Simulation summary

LDA gives GaSc5Y2N8 (space group C222, no. 21) a calculated E_gap of 0.17 eV.

PBEsol gives Co3RuSi8 (space group C2/m, no. 12) (at 1.5 GPa) a calculated E_gap of 0.00 eV.

r²SCAN predicts that strontium titanium oxide (space group P6_3/mmc, no. 194) has a calculated E_gap of 2.24 eV. Measurements on SrTiO3 (perovskite) find a band gap of 3.2 eV (indirect, approximate).

PBE gives GeSn2N4 (space group Pm, no. 6) a calculated E_gap of 0.52 eV.

HSEsol gives ScTaO4 (space group P-1) (+1.5% uniaxial strain along [100], other dimensions held) a calculated E_gap of 4.93 eV.

r²SCAN predicts that tetragonal VPbO3 (spins alternating (110) planes) has a calculated E_gap of 0.92 eV.

PBEsol gives Al6WZr (space group C2/m, no. 12) (-1% biaxial strain in the (001) plane) a calculated E_gap of 0.00 eV.

PBE gives Pt4Zn3Sn3 (space group P2/m) a calculated E_gap of 0.00 eV.

HSE06 gives GeSi2 (space group I-4m2, no. 119) a calculated E_gap of 1.13 eV.

r2SCAN+rVV10 gives CdI2-type platinum(IV) selenide (+2.25% shear strain between [1-100] and [0001]) a calculated E_gap of 0.00 eV. Experimentally, PtSe2 (1T, P-3m1) has a band gap of 0.62 eV (film, bilayer, scanning tunneling spectroscopy).

r²SCAN predicts that Cu3Te2 (space group P4mm, no. 99) has a calculated E_gap of 0.00 eV.

rVV10 gives fcc molybdenum a calculated E_gap of 0.00 eV. In the lab, Mo (phase not stated) shows a band gap of 0 eV (a metal, no gap).

HSE06@PBE predicts that a two-dimensional crystal of tin(II) sulfate (-1% biaxial strain in its plane) has a calculated E_gap of 5.48 eV.

HSE06@PBE predicts that SnGeSi2O8 (space group Cmm2, no. 35) (-1% biaxial strain in the (001) plane) has a calculated E_gap of 4.59 eV.

PBE gives PbHfO2S (space group P4/mmm) (at 5 GPa) a calculated E_gap of 1.45 eV.

GW (G0W0@PBE) gives rutile-type silicon(IV) oxide (-1.2% uniaxial strain along [110]) a calculated E_gap of 7.89 eV. As measured, unstrained SiO2 (P42/mnm) has an optical gap of 8.75 eV (single crystal, 290 K, optical absorption threshold).

PBEsol gives TiMgS3 (space group P1, no. 1) (+1.5% shear strain between [100] and [010]) (remark: doubtful: the gap is so narrow that the bands may be crossed or inverted) a calculated E_gap of 0.11 eV.

r²SCAN predicts that HfSnO4 (space group P-42_1m, no. 113) has a calculated E_gap of 3.35 eV.

PBEsol predicts that aluminum orthoniobate (space group I-4m2, no. 119) has a calculated E_gap of 1.75 eV.

HSE06@PBE predicts that ordered W0.25Mo0.75O3 (space group Pm, no. 6) has a calculated E_gap of 2.92 eV.

HSE03 gives CuRhCs4C4 (space group P-3m1, no. 164) (+4.5% biaxial strain in the (11-20) plane) a calculated E_gap of 1.31 eV.

LDA (VWN) gives a two-dimensional crystal of chromium diselenide (+2% uniaxial strain in its plane, at right angles to a shortest lattice vector) a calculated E_gap of 0.00 eV.

PBE gives rock-salt lead monoselenide (+0.8% uniaxial strain along [110]) a calculated E_gap of 0.21 eV. As measured, unstrained PbSe (Fm-3m) has a band gap of 0.27 eV (powder, diffuse reflectance).

PBE predicts that ZrW2MoSe8 (space group P-6m2) has a calculated E_gap of 0.00 eV.